* TlCu5S3 in Cmcm: HSE06 hybrid DFT calculated smallest direct gap 1.48 eV
* orthorhombic BiTeO3I in Pnma, no. 62: HSE06 hybrid DFT calculated smallest direct gap 3.45 eV
* beta-SnSe: HSE06 hybrid DFT calculated smallest direct gap 0.71 eV; vs experiment: SnSe (Pnma): smallest direct gap 1.3 eV
* trigonal Zn2CaN2 in P-3m1, no. 164: HSE06 hybrid DFT calculated smallest direct gap 1.86 eV, theoretical density 5.36 g/cc, decomposition energy (negative if stable) -51 meV/atom; vs experiment: band gap 1.9 eV (crystalline Zn2CaN2, powder, 300 K, optical absorption)
* monoclinic As2Se3 in P21/m, no. 11: r²SCAN+rVV10 calculated smallest direct gap 0.75 eV; vs experiment: As2Se3 (phase not stated): smallest direct gap 2.2 eV (single crystal, optical absorption and photoconduction)
* hexagonal Ta2O5 in P6/mmm, no. 191: HSE06 hybrid DFT calculated smallest direct gap 4.50 eV, calculated Eg^SOC 3.84 eV, theoretical density 5.09 g/cc, decomposition energy (negative if stable) 94 meV/atom; vs experiment: Ta2O5 (Amm2): band gap 4.0 eV (powder, diffuse reflectance); Ta2O5 (orthorhombic): density 8.27 g/cm³; Ta2O5 (phase not stated): band gap 4.0 eV (n-type)
* Na4CuCl5 in C2/m: HSE06 hybrid DFT calculated smallest direct gap 5.08 eV
* CsGdO2 in P63/mmc: r²SCANh calculated smallest direct gap 4.04 eV, calculated Eg^SOC 4.01 eV, theoretical density 7.03 g/cc, decomposition energy (negative if stable) -53 meV/atom
* hexagonal ZnMg2BN3 in P63/mmc, no. 194: HSE06 hybrid DFT calculated smallest direct gap 2.10 eV
* triclinic Mo2W4Y5O26 in P1, no. 1: r²SCAN+U calculated smallest direct gap 2.55 eV
* alpha-cristobalite SiO2: HSE06 hybrid DFT calculated smallest direct gap 7.63 eV; vs experiment: SiO2 (P42/mnm): optical gap 8.75 eV (single crystal, 290 K, optical absorption threshold)
* monoclinic Cu3PSe3S in Cm, no. 8: HSE06 hybrid DFT calculated smallest direct gap 1.26 eV, calculated Eg^SOC 1.10 eV
* orthorhombic La2TeO6 in P212121, no. 19: HSE06 hybrid DFT calculated smallest direct gap 5.09 eV; vs experiment: band gap 4.3 eV (powder, diffuse reflectance)
* CuInSe2 in P2/m: r²SCAN+rVV10 calculated smallest direct gap 0.51 eV; vs experiment: CuInSe2 (chalcopyrite, I-42d): band gap 1.04 eV (300 K)
* rhombohedral Ge2C3N6 in R-3c, no. 167: HSE06 hybrid DFT calculated smallest direct gap 4.02 eV, calculated Eg^SOC 4.02 eV, theoretical density 1.73 g/cc, decomposition energy (negative if stable) 302 meV/atom
* orthorhombic MoZnCeO6 in P21212, no. 18: HSE06 hybrid DFT calculated smallest direct gap 3.91 eV, calculated Eg^SOC 3.73 eV, theoretical density 5.68 g/cc, decomposition energy (negative if stable) 146 meV/atom
* monoclinic Cu2GeS3: HSE06 hybrid DFT calculated smallest direct gap 1.20 eV; vs experiment: band gap 1.59 eV (exciton photoluminescence)
* cubic Mg2GeO4 in Fd-3m, no. 227: HSE06 hybrid DFT calculated smallest direct gap 5.19 eV, calculated Eg^SOC 5.18 eV; vs experiment: Mg2GeO4 (spinel, Fd-3m): optical gap 5.1 eV (film, spectroscopic ellipsometry)
* orthorhombic ordered KGe0.5Si0.5S2 in Pmn21, no. 31: HSE06 hybrid DFT calculated smallest direct gap 3.11 eV, calculated Eg^SOC 3.05 eV, theoretical density 2.15 g/cc, decomposition energy (negative if stable) 124 meV/atom
* monoclinic ordered Ge0.2Si0.8C in P21, no. 4: HSE06 hybrid DFT calculated smallest direct gap 3.39 eV, calculated Eg^SOC 3.22 eV
* orthorhombic CdHg2Se2S in Cmc21, no. 36: HSE06 hybrid DFT calculated smallest direct gap 0.62 eV
* orthorhombic Ca5Ge2Po2 in Cmce, no. 64: HSE06 hybrid DFT calculated smallest direct gap 1.55 eV, calculated Eg^SOC 1.39 eV
* Cs2LaSb4O12F in R-3: HSE06 hybrid DFT calculated smallest direct gap 4.23 eV
* Mg2InPN4 in I-42m: HSE06 hybrid DFT calculated smallest direct gap 3.86 eV, calculated Eg^SOC 3.01 eV
* Nd8PoO3(AsO4)7F in P1: r2SCAN meta-GGA (remark: 4f levels left out) calculated smallest direct gap 4.61 eV
* triclinic Ca4Ni3O12 in P-1, no. 2: r²SCAN+U+rVV10 calculated smallest direct gap 1.00 eV
* monoclinic Ti2K2O5 in C2/m, no. 12: HSE06 hybrid DFT calculated smallest direct gap 5.19 eV, theoretical density 2.99 g/cc, decomposition energy (negative if stable) -15 meV/atom
* Sn3Si2Te6 in R-3c: HSE06 hybrid DFT calculated smallest direct gap 1.33 eV, theoretical density 5.26 g/cc
* monoclinic LiZnSiO4H in P21, no. 4: HSE06 hybrid DFT calculated smallest direct gap 6.20 eV
* Ca2P2O7 in C2/c: HSE06 hybrid DFT calculated smallest direct gap 7.22 eV
* orthorhombic NbSnO3F in Pna21, no. 33: HSE06 hybrid DFT calculated smallest direct gap 3.32 eV, calculated Eg^SOC 3.25 eV
* monoclinic HfSc4MgN6 in C2/m, no. 12: HSE06 hybrid DFT calculated smallest direct gap 2.37 eV, calculated Eg^SOC 1.22 eV